{"formula": "Co3Pd", "sg": "P4/mmm", "case": "neutral O interstitial, 32-atom cell, Co-rich", "xc": "GGA-PBEsol", "E_form [eV]": 2.30}
{"formula": "rock-salt lead monotelluride", "sg": "No. 225", "xc": "r²SCAN", "a [Å]": 6.537, "measured": "a = 6.462 Å (rock salt, 300 K, synchrotron powder XRD)"}
{"formula": "MgPdF4", "sg": "No. 65", "case": "(010) facet, 13.3 Å thick layer", "xc": "GGA-PBEsol", "mean density of states in a window of roughly ±0.2 eV centred on EF [states/eV per atom]": 0.695}
{"formula": "HgZn2Te3", "sg": "No. 8", "case": "substitutional Bi on the Te site (site 1 of 6), 1 of 18 replaced", "xc": "GGA-PBEsol", "calculated occupied-unoccupied gap [eV]": 0.000}
{"formula": "Co4Ni", "sg": "No. 71", "case": "(010) facet, 7.0 Å thick layer", "xc": "rVV10", "mean density of states in a window of roughly ±0.2 eV centred on EF [states/eV per atom]": 1.176, "spin polarisation of the electronic states near the Fermi level [%]": -71.44, "largest local magnetic moment (spin contribution) [μB]": 1.796}
{"formula": "MnCr2GeSe6", "sg": "No. 146", "case": "neutral Xe in an interstitial position, 30-atom supercell", "xc": "r²SCAN", "mean density of states in a window of roughly ±0.4 eV centred on EF [states/eV per atom]": 0.315, "spin polarisation of the electronic states near the Fermi level [%]": 58.23, "total spin moment per cell [μB]": 29.33, "largest local magnetic moment (spin contribution) [μB]": 4.241}
{"formula": "BeZn2Te3", "sg": "No. 44", "case": "(100) facet, 4.2 Å thick layer", "xc": "HSE", "calculated Eg (direct) [eV]": 3.340}
{"formula": "WNiAl", "sg": "Cmmm", "case": "(010) surface, 14.7 Å film", "xc": "GGA-PBEsol", "surface energy [J/m2]": 3.34}
{"formula": "Ca2Al2Se5", "sg": "No. 164", "case": "substitutional In on the Al site, 1 of 8 replaced", "xc": "r2SCAN+D3(BJ)", "calculated widest band gap in the vicinity of the Fermi level [eV]": 1.155, "calculated occupied-unoccupied gap [eV]": 1.155}
{"formula": "Ta10BiSb", "sg": "No. 12", "xc": "HISS", "calculated electronic band gap [eV]": 0.00}
{"formula": "RhCoP", "sg": "No. 129", "xc": "r²SCAN", "a [Å]": 3.515, "length of lattice vector c [Å]": 5.708, "density ρ [g/cm3]": 9.082, "average nearest-neighbor distance [Å]": 2.221, "minimum nearest-neighbour distance [Å]": 2.213}
{"formula": "Ti2SiMoC4", "sg": "No. 156", "case": "substitutional Ga on the Si site (site 1 of 2), 1 of 6 replaced", "xc": "vdW-DF2", "mean density of states in a window of roughly ±0.4 eV centred on EF [states/eV per atom]": 0.404}
{"formula": "Rh3GeBi2", "sg": "No. 36", "xc": "r2SCAN+D3(BJ)", "formation energy from the elements [eV/atom]": -0.33}
{"formula": "Li2ThTl2S4", "sg": "No. 12", "case": "neutral Th monovacancy, 36-atom supercell", "xc": "r²SCAN", "average displacement of first-nearest-neighbor atoms away from the defect site [Å]": 0.149, "largest displacement of a host atom [Å]": 2.322}
{"formula": "ScZrCu4Ga2", "sg": "P-6m2", "case": "(11-20) surface, 8.3 Å film", "xc": "HSE", "mean density of states in a window of roughly ±0.2 eV centred on EF [states/eV per atom]": 0.565}
{"formula": "HfCoGe2", "sg": "P4/nmm", "case": "(101) surface, 10.4 Å film", "xc": "PET-OMat-S (machine-learned potential)", "surface energy [J/m2]": 1.46}
{"formula": "Tl4ZnHgSn2S8", "sg": "P2", "xc": "DFT-LDA", "calculated electronic band gap [eV]": 1.56}
{"formula": "HfZr5TiN7", "sg": "No. 8", "xc": "v2-sregTM", "mean density of states in a window of roughly ±0.4 eV centred on EF [states/eV per atom]": 0.349}
{"formula": "stannic selenide", "case": "nanosheet", "xc": "rev-vdW-DF2", "E_vac − E_CBM [eV]": 5.43}
{"formula": "Zr3PAs", "sg": "Cmcm", "xc": "GGA-PBEsol", "volume [Å³ per atom]": 19.6}
{"formula": "ordered MoSe1.5Te0.5", "sg": "No. 187", "case": "substitutional Br on the Te site, 1 of 6 replaced", "xc": "r2SCAN+rVV10", "remark": "doubtful", "total spin moment per cell [μB]": 0.250, "largest local magnetic moment (spin contribution) [μB]": 0.055}
{"formula": "CsClF2", "sg": "Pnnm", "xc": "evGW0@r2SCAN", "calculated widest band gap in the vicinity of the Fermi level [eV]": 8.971, "calculated occupied-unoccupied gap [eV]": 8.971}
{"formula": "CsCo2S2", "sg": "No. 139", "case": "(100) facet, 7.4 Å thick layer", "xc": "r²SCAN", "remark": "doubtful", "electron work function [eV]": 3.19}
{"formula": "InGa5Te4S2", "sg": "No. 8", "case": "nanosheet, layer count 1", "xc": "rVV10", "remark": "doubtful", "E_vac − E_CBM [eV]": 4.24}